When PtAgCuIn (space group Pmmm) is calculated with LAK, the density of states within about 0.2 eV of the Fermi energy is 0.336 states/eV per atom and the average Fermi velocity is 8.815 10⁵ m/s.

When Sr2NbTiO6 (space group P4/mmm, No. 123) is calculated with PW91, the density of states within about 0.2 eV of the Fermi energy is 0.212 states/eV per atom.

We ran DFT (PBE) on B20 nickel monosilicide (space group P213, No. 198) and found that its density of states within about 0.2 eV of the Fermi energy is 0.330 states/eV per atom.

We ran DFT (PBE) on MnFeNi6 (space group P4/mmm, No. 123) (biaxially strained by -1.2% in the (001) plane) and found that its density of states within about 0.2 eV of the Fermi energy is 0.732 states/eV per atom, its spin polarization P close to the Fermi level is -41.18 %, its largest atomic spin magnetic moment is 3.314 μB, its E_strain is 2.635 meV atom⁻¹ and its half-trace of the in-plane stress tensor (compression negative) is -3.229 GPa.

We ran WC on C40 NbSi2 (space group P6422) (-3.6% biaxial strain in the (0001) plane) and found that its density of states within about 0.2 eV of the Fermi energy is 0.439 states/eV per atom.

When VCr3Si4 (space group R3) (+2.4% biaxial strain in the (0001) plane, other dimensions held) is calculated with PW91, the density of states within about 0.2 eV of the Fermi energy is 1.004 states/eV per atom, the E_strain is 18.49 meV atom⁻¹ and the half-trace of the in-plane stress tensor (compression negative) is 9.723 GPa.

We ran WC on LaZn (space group Pm-3m, No. 221) and found that its density of states within about 0.2 eV of the Fermi energy is 1.011 states/eV per atom, its average Fermi velocity is 4.275 10⁵ m/s, its polycrystalline shear modulus in the Voigt-Reuss-Hill approximation is 26.57 GPa, its modulus of elasticity (Hill average) is 68.43 GPa, its elastic stiffness constant C11 is 74.20 GPa and its elastic stiffness constant C12 is 43.57 GPa.

We ran PBE+D3(BJ) on WPCl (space group P-6m2) and found that its density of states within about 0.2 eV of the Fermi energy is 0.638 states/eV per atom.

When L12 titanium trialuminide (space group Pm-3m, No. 221) is calculated with DFT (PBE), the density of states within about 0.2 eV of the Fermi energy is 0.589 states/eV per atom, the polycrystalline shear modulus in the Voigt-Reuss-Hill approximation is 69.76 GPa, the modulus of elasticity (Hill average) is 171.9 GPa, the structural energy difference relative to the I4/mmm form is 28.25 meV atom⁻¹, the Hill-averaged Poisson ratio is 0.232 and the v_L (polycrystal) is 7.674 km s⁻¹. Measurements on TiAl3 (I4/mmm) find a Poisson's ratio of 0.18. Measurements on TiAl3 (tI8, I4/mmm) find a shear modulus of 93 GPa (polycrystal, average of single-crystal constants). Measurements on TiAl3 (I4/mmm) find a Young's modulus of 215 GPa.

We ran DFT (PBE) on BaMnSb2 (space group I4/mmm, No. 139) (biaxially strained by -2.4% in the (001) plane) (remark: not the ground state) and found that its density of states within about 0.2 eV of the Fermi energy is 0.807 states/eV per atom, its spin polarization P close to the Fermi level is -29.07 %, its largest atomic spin magnetic moment is 3.804 μB, its E_strain is 8.846 meV atom⁻¹ and its half-trace of the in-plane stress tensor (compression negative) is -1.835 GPa. As measured, BaMnSb2 (I4/mmm) has an ordered moment of 3.95 μB (for Mn, at 4 K, by neutron diffraction, on a single crystal).

We ran DFT-LDA on TiCu2Al (space group P4/mmm, No. 123) and found that its density of states within about 0.2 eV of the Fermi energy is 0.830 states/eV per atom and its average Fermi velocity is 3.380 10⁵ m/s.

We ran DFT (PBEsol) on TiTaO4 (space group Cmmm) and found that its density of states within about 0.2 eV of the Fermi energy is 0.539 states/eV per atom, its spin polarization P close to the Fermi level is 37.77 % and its largest atomic spin magnetic moment is 0.350 μB.

When Ni3Zn3Ge2 (space group Pm, No. 6) (+1.5% biaxial (001) strain at constant perpendicular cell length) is calculated with DFT-LDA, the density of states within about 0.2 eV of the Fermi energy is 0.405 states/eV per atom.

When AgCu5Pb2 (space group Amm2, No. 38) is calculated with DFT (PBEsol), the density of states within about 0.2 eV of the Fermi energy is 0.285 states/eV per atom.

When Sc2BGe2 (space group I4/mmm, No. 139) is calculated with revTPSS, the density of states within about 0.2 eV of the Fermi energy is 0.566 states/eV per atom.

We ran DFT (PBE) on Co5Ge2Si3 (space group P4/mmm) and found that its density of states within about 0.2 eV of the Fermi energy is 0.614 states/eV per atom, its spin polarization P close to the Fermi level is -24.89 % and its largest atomic spin magnetic moment is 0.588 μB.